First-principles data

HfTiTa2Si8 in Pm by PET-OMAD-S (machine-learned potential) (remark: without LO-TO splitting) => highest-frequency Γ mode without LO–TO splitting 446 cm^-1
Ge₃C in R3m, rhombohedral by GFN1-xTB (tight binding) => elastic stiffness coefficient c44 37.94 GPa, polycrystalline Poisson's ratio ν (Hill average) 0.360, estimated Vickers hardness (empirical correlation) 4.355 GPa, aggregate compressional wave velocity VP 5.069 km s⁻¹, speed of sound (shear waves, polycrystal) 2.371 km s⁻¹, Debye temperature from elastic constants 299.9 K
ordered HgSe₀.₅Te₀.₅ in P4̄m2, tetragonal by DFT-PBE => cell length a 4.574 Å, cell length c 6.438 Å, density 7.491 g/cm^3, mean distance to the closest neighbouring atom 2.771 Å, shortest Hg nearest-neighbour distance 2.745 Å, longest Hg bond length in the first coordination shell 2.850 Å
BiSbSe₂Te in R3m, rhombohedral by GW (G₀W₀@PBE) => calculated smallest direct gap 0.381 eV [observed: BiSbSe2Te (tetradymite solid solution, R-3m): band gap = 0.3 eV (77 K, scanning tunneling spectroscopy)]
Ga₂NP in P6̄m2, hexagonal by PBEsol+D3(BJ) (remark: doubtful) => electronic DOS in a window of about ±0.2 eV centered on the Fermi energy 0.061 states/eV per atom
La₂TiFeO₆ in Fm3̄m, cubic by PET-OMat-S (machine-learned potential) => mean atomic volume 12.0 Å^3/atom
ordered W₀.₅Mo₀.₅S₂ in Pm, monoclinic, +0.5% (001) biaxial strain by HSE06@PBE => calculated bandgap energy 1.31 eV [observed: unstrained W0.5Mo0.5S2 (alloy, P63/mmc): band gap = 1.4 eV (photoluminescence at ambient conditions)]
BaPbNb2O6 in P4mm, -1% biaxial strain in the (001) plane by DFT-PBEsol => mean atomic volume 13.2 Å^3/atom
K₂ZrMoO₆ in P4/mmm, tetragonal by DFT-PBE => lowest ω_opt(Γ) (< 0 if imaginary) -339.7 cm^-1
CdMgTe2 in P3m1 by DFT-PBE => lowest ω_opt(Γ) (< 0 if imaginary) 34.07 cm^-1
PdPt in Fd-3m by DFT (LDA) => mean atomic volume 14.5 Å^3/atom
I-gold(I) bromide in I4₁/amd, tetragonal, +2% (110) biaxial strain, out-of-plane dimension fixed by PBEsol+D3(BJ) => calculated smallest direct gap 1.857 eV
Ti₂Zn in I4/mmm, tetragonal, with the lattice vectors of Hf₂Zn by DFT-PBE => Debye temperature from elastic constants 337.9 K
TiSnSi2O8 in P-4m2 by rigid-ion Morse (force field) => elastic stiffness coefficient c44 36.10 GPa
ordered Cd₀.₂Zn₀.₈Se in I4̄m2, tetragonal, -2% (100) biaxial strain by Stillinger-Weber (force field) => mean atomic volume 23.1 Å^3/atom
GeBi₂Sb₂Te₇ in P3̄m1, trigonal, +0.5% (0001) biaxial strain by HSE06@PBE (remark: doubtful: the step to a band edge, which was taken from another method's bands, may not hold here) => calculated bandgap energy 0.42 eV